{"compound": "baddeleyite-type HfO₂", "method": "r2SCAN meta-GGA", "volume [Å³/atom]": 11.4, "experimental value": "volume = 11.53 Å³/atom (diffraction)"}
{"compound": "ScInTe₃", "space_group": "#36", "method": "r2SCAN+rVV10", "volume [Å³/atom]": 33.0}
{"compound": "Pt₂Pd₃", "space_group": "#139", "system": "under biaxial strain of +1.5% in the (110) plane", "method": "r2SCAN-L", "volume [Å³/atom]": 15.5}
{"compound": "K2NaRbAg2Bi2", "space_group": "Pm", "method": "DFT (PBEsol)", "volume [Å³/atom]": 33.7}
{"compound": "BaCu₂O₂", "space_group": "#141", "method": "rigid-ion Morse (force field)", "remark": "doubtful: it relaxed to a cell whose proportions differ from the given one's by over 8%", "volume [Å³/atom]": 16.0, "experimental value": "volume = 16.48 Å³/atom (diffraction)"}
{"compound": "K₂AuBr₂Cl₂", "space_group": "#65", "method": "optB88-vdW", "volume [Å³/atom]": 30.7}
{"compound": "Ir₂CuZn", "space_group": "#99", "method": "PET-MAD-S 1.6 (machine-learned potential)", "volume [Å³/atom]": 13.4}
{"compound": "Pd₃NiSi₂", "space_group": "#115", "method": "DFT (PBEsol)", "volume [Å³/atom]": 14.4}
{"compound": "As₂Se₃", "space_group": "#164", "method": "optB88-vdW", "volume [Å³/atom]": 25.0, "experimental value": "As2Se3 (P21/c): volume = 25.62 Å³/atom (diffraction)"}
{"compound": "RbKBr₂F₂", "space_group": "#63", "method": "HSE06 hybrid DFT", "volume [Å³/atom]": 26.2}
{"compound": "Z phase (TaCrN)", "system": "under biaxial strain of +1% in the (100) plane", "method": "r2SCAN+SOC", "volume [Å³/atom]": 11.2}
{"compound": "BaNi3Ga2", "space_group": "P6/mmm", "method": "MACE-MPA-0 (machine-learned potential)", "volume [Å³/atom]": 17.1}
{"compound": "HfSnO₄", "space_group": "#65", "system": "under biaxial strain of -1.5% in the (100) plane", "method": "PET-MAD-S 1.6 (machine-learned potential)", "volume [Å³/atom]": 12.0}
{"compound": "Ti₂Pt₂GeSn", "space_group": "#160", "method": "DFT (PBEsol)", "volume [Å³/atom]": 18.4}
{"compound": "MgMnPt₂", "space_group": "#47", "system": "at p = 1.5 GPa", "method": "HSE06 hybrid DFT", "volume [Å³/atom]": 15.2}
{"compound": "SrCdIn", "space_group": "C2/m", "method": "HISS", "volume [Å³/atom]": 29.5}
{"compound": "PdTe2", "space_group": "P-3m1", "system": "-1% uniaxial strain along [11-20]", "method": "SevenNet-l3i5 (machine-learned potential)", "volume [Å³/atom]": 25.2, "experimental value": "unstrained PdTe2 (P-3m1): volume = 23.90 Å³/atom (113 K, diffraction)"}
{"compound": "Pb₃SeTe₂", "space_group": "#15", "method": "DFT (PBEsol)", "volume [Å³/atom]": 31.7}
{"compound": "CrAs2", "space_group": "C2/m", "method": "rev-vdW-DF2", "volume [Å³/atom]": 15.6}
{"compound": "Rb₂ZnGeSe₄", "space_group": "#121", "system": "under biaxial strain of -3% in the (100) plane", "method": "BEEF-vdW", "volume [Å³/atom]": 29.2}
{"compound": "trigonal Li₂ZrF₆", "method": "r2SCAN meta-GGA", "volume [Å³/atom]": 10.9, "experimental value": "volume = 11.09 Å³/atom (diffraction)"}
{"compound": "Mo₂IrCu", "space_group": "#69", "method": "DFT (PBEsol)", "volume [Å³/atom]": 14.0}
{"compound": "In₄Al₃PAs₆", "space_group": "#160", "method": "TM", "volume [Å³/atom]": 25.2}
{"compound": "Zr2InN", "space_group": "P63/mmc", "system": "-1% biaxial strain in the (11-20) plane", "method": "PET-OMAD-S (machine-learned potential)", "volume [Å³/atom]": 16.8}